Computed values

r2SCAN meta-GGA run on BaZnSi [P63/mmc] finished: V/N = 27 Å^3/atom [lab value: volume 26.90 Å³/atom (diffraction)]
r2SCAN+rVV10 run on CsAuO2 [Cmcm] finished: V/N = 24 Å^3/atom
r2SCAN meta-GGA run on CuBF4 (copper(I) tetrafluoroborate) [Cmcm] finished: V/N = 12 Å^3/atom
r2SCAN+rVV10 run on AgP2 (silver diphosphide) [P21/c] finished: V/N = 19 Å^3/atom [lab value: volume 18.76 Å³/atom (diffraction)]
r2SCAN meta-GGA run on Ag2CoCrO4 [P-3m1] finished: V/N = 11 Å^3/atom
r2SCAN meta-GGA run on CoBe3 [I4/mmm] finished: V/N = 8 Å^3/atom
r2SCAN meta-GGA run on CoPd4P [Cmcm] finished: V/N = 14 Å^3/atom
GGA-PBE run on Co3Zn [P63/mmc] finished: V/N = 12 Å^3/atom